Calculated properties

Formula	Symmetry	Method	Remark	Result	lab value
monoclinic perovskite bismuth manganite	C2/c	optB88-vdW	-	spin magnetic moment μ_S on the manganese atom 3.41 μ_B	BiMnO3 (monoclinic perovskite, C2): ordered moment = 3.2 μB (for Mn, 20 K, neutron powder diffraction)
chromium germanium carbide MAX phase	P6₃/mmc	rVV10	-	C33 315 GPa; C44 91.9 GPa; C66 71.8 GPa	-
Cu2 O2 Pb1	C2/c	r2SCAN0	-	calculated VBM–CBM gap 2.69 eV	band gap = 1.7 eV (powder, optical measurement)
C14 Laves phase NbFe₂	P6₃/mmc	MS2	-	spin magnetic moment μ_S on the niobium atom 0.32 μ_B; spin magnetic moment μ_S on the iron atom 1.72 μ_B	-
cotunnite-type barium iodide	-	optB86b-vdW	-	atomic volume 41.2 Å3/atom	volume = 42.18 Å³/atom (diffraction)
Bi1 Cl1 Cu3 O8 Se2	Pmmn	hybrid DFT (HSE06)	-	unit-cell edge length a 6.364 angstrom; length of lattice vector b 9.674 angstrom; unit-cell edge length c 7.364 angstrom	a = 6.354, b = 9.63, c = 7.22 Å (diffraction, on the paper's own axes)
trippkeite copper(II) metaarsenite	-	r2SCAN+D3	-	isotropic modulus of rigidity 17.7 GPa; Young's modulus (isotropic average) 46.6 GPa; polycrystalline Poisson's ratio ν 0.315; C11 42.9 GPa; C12 36.4 GPa; C13 22.0 GPa	-
wurtz-stannite copper zinc silicon sulfide	-	hybrid DFT (HSE06)	-	enthalpy of formation -0.70 eV/atom	-
L12 trinickel aluminide	-	OFR2	-	compression modulus 210 GPa	bulk modulus = 174.3 GPa (γ')
tetragonal cesium superoxide	I4/mmm	revPBE	-	net magnetization 0.33 μ_B/atom	-
CsGdZnTe3	Cmcm	DFT (r2SCAN)	-	atomic volume 37.5 Å3/atom	volume = 35.98 Å³/atom (153 K, diffraction)
rock salt europium telluride	-	revPBE	-	atomic volume 36.4 Å3/atom	volume = 35.68 Å³/atom (diffraction)
Ga3 Ge2 O10 Pr3 S3	P6̄2c	optB86b-vdW	-	unit-cell edge length a 10.106 angstrom; unit-cell edge length c 7.404 angstrom	-
CuAl2-type diiron boride	-	PBE+D3	-	net magnetization 1.16 μ_B/atom	net moment = 1.27 μB/atom (at a low temperature, by magnetometry, on a single crystal)
BGSe (BaGa₄Se₇)	Pc	r2SCAN+D3	-	calculated VBM–CBM gap 2.15 eV	band gap = 2.73 eV
Ba3MgSb2O9	P63/mmc	B3LYP	-	high-frequency dielectric constant 3.53	-
pyrite-type manganese ditelluride	-	DFT (PBE)	-	spin magnetic moment μ_S on the manganese atom 3.19 μ_B	ordered moment = 5 μB (cubic, for Mn, 4.2 K)
tantalum trichloride (TaCl₃)	C2/m	r2SCANh	-	net magnetization 0.00 μ_B/atom	-
silver molybdate (Ag₂MoO₄)	Fd3̄m	revPBE	-	enthalpy of formation -1.09 eV/atom	formation enthalpy = -839.3 kJ/mol
TbVO4	I41/amd	DFT (r2SCAN)	-	compression modulus 142 GPa	bulk modulus = 122 GPa (zircon, powder, 300 K, high-pressure synchrotron XRD)
alpha-selenium dioxide	-	B3LYP	-	enthalpy of formation -0.61 eV/atom	formation enthalpy = -230 kJ/mol, or -0.795 eV/atom (298 K)
Bi4Si3O12	I-43d	PBE0	-	atomic volume 14.6 Å3/atom	volume = 14.38 Å³/atom (diffraction)
YLF (YLF)	-	DFT (PBE)	without LO-TO splitting	highest optical phonon frequency at Γ 429 cm^-1	highest zone-centre phonon = 447 cm⁻¹ (Raman)
Cs2 Hg1 Se2	Pbam	DFT (PBEsol)	-	unit-cell edge length a 8.187 angstrom; length of lattice vector b 10.279 angstrom; unit-cell edge length c 4.719 angstrom	a = 8.185, b = 10.33, c = 4.711 Å (100 K, diffraction, on the paper's own axes)